Calculated properties

| Formula | Symmetry | System | Method | Remark | Result | expt. |
|---|---|---|---|---|---|---|
| Ti3CN2 | C2/m | (100) facet, 13.5 Å film | DFT (LDA) | doubtful: it includes the strain energy of another functional's geometry | surface energy per unit area 3.77 J m-2 | - |
| InTe | R3m | sheet, 1 layer | PBE+D3(BJ) | - | ionization potential 5.47 eV | - |
| In2GaAlO6 | R3 | - | hybrid DFT (HSE06) | doubtful: it includes the strain energy of another functional's geometry | mixing energy relative to In3AlO6 and Ga3AlO6 in the R3 structure 5.666 meV/atom | - |
| CeS | Fm-3m | (110) surface, 10.1 Å film | DFT (r2SCAN) | - | workfunction 2.34 eV | CeS (phase not stated): work function 3.66 eV (1500 K, thermionic emission) |
| zinc-blende GaSb | F-43m | (110) surface, 8.8 Å film | DFT-PBE | - | electron affinity χ 4.02 eV | electron affinity 4.06 eV (single crystal, (110) face, photoelectric threshold minus gap) |
| HfZrBr2Cl6 | P1 | - | MACE-MPA-0+D3(BJ) (machine-learned potential) | - | G_Hill 7.34 GPa; aggregate Young's modulus Y (VRH) 18.55 GPa; largest normal-mode wavenumber at the simulation cell's Brillouin-zone center 381.3 cm^-1; mixing energy relative to HfZrCl8 and HfZrBr8 in the P2 structure -0.707 meV/atom; Poisson's ratio (Voigt–Reuss–Hill average) 0.265 | - |
| GaIn3Sb3P | Pm | - | MACE-MPA-0 (machine-learned potential) | - | atomic volume 32.0 Å^3/atom | - |
| AlAgAu | R3m | - | DFT-PBEsol | - | lattice parameter a 2.976 angstrom; c lattice constant 19.39 angstrom; ρ_calc 11.11 g cm⁻³; mean NN distance 2.667 angstrom; minimum nearest-neighbour distance 2.651 angstrom | - |
| Ga2TeS | P-6m2 | neutral Ga antisite on the S site, under +1.5% of biaxial strain in the (0001) plane (on the ordered crystal's own axes), 32-atom cell | PBE+D3(BJ) | doubtful: the moment doesn't fit the electron count, so bands are partly filled on this k-mesh | total magnetization of the cell 0.777 Bohr magnetons; highest spin magnetic moment among all atomic sites 0.103 Bohr magnetons | - |
| Bi2In2CaSr7 | Fmm2 | - | PBE+SOC | - | calculated electronic band gap 0.00 eV | - |
| HfSn2SSe5 | Cm | - | rev-vdW-DF2 | - | formation energy per atom -0.68 eV per atom | - |
| W3Mo5 | Pmmm | neutral Mo vacancy (site 1 of 4), 32-atom cell, W-rich | DFT-PBEsol | doubtful: it includes the strain energy of another functional's geometry | formation enthalpy 3.57 eV | - |
| Ge | - | - | DFT (LDA) | - | atomic volume 21.8 Å^3/atom | volume 22.63 Å³/atom (298 K, diffraction) |
| In3P2As | I-4m2 | (100) facet, 4.3 Å film | DFT-PBE | doubtful | slab thickness between the outermost nuclei 3.421 angstrom | - |
| Janus PtSSe | - | - | DFT (LDA) | doubtful: it includes the strain energy of another functional's geometry | formation energy per atom -0.46 eV per atom | - |
| SnPb4Se5 | C2/m | neutral Pb monovacancy (site 2 of 2), 30-atom cell | hybrid DFT (HSE06) | doubtful: the moment doesn't fit the electron count, so bands are partly filled on this k-mesh | calculated maximum gap around the Fermi energy 0.466 eV; calculated HOMO-LUMO energy gap ΔE_HL 0.000 eV; total magnetization of the cell 0.990 Bohr magnetons; highest spin magnetic moment among all atomic sites 0.081 Bohr magnetons | - |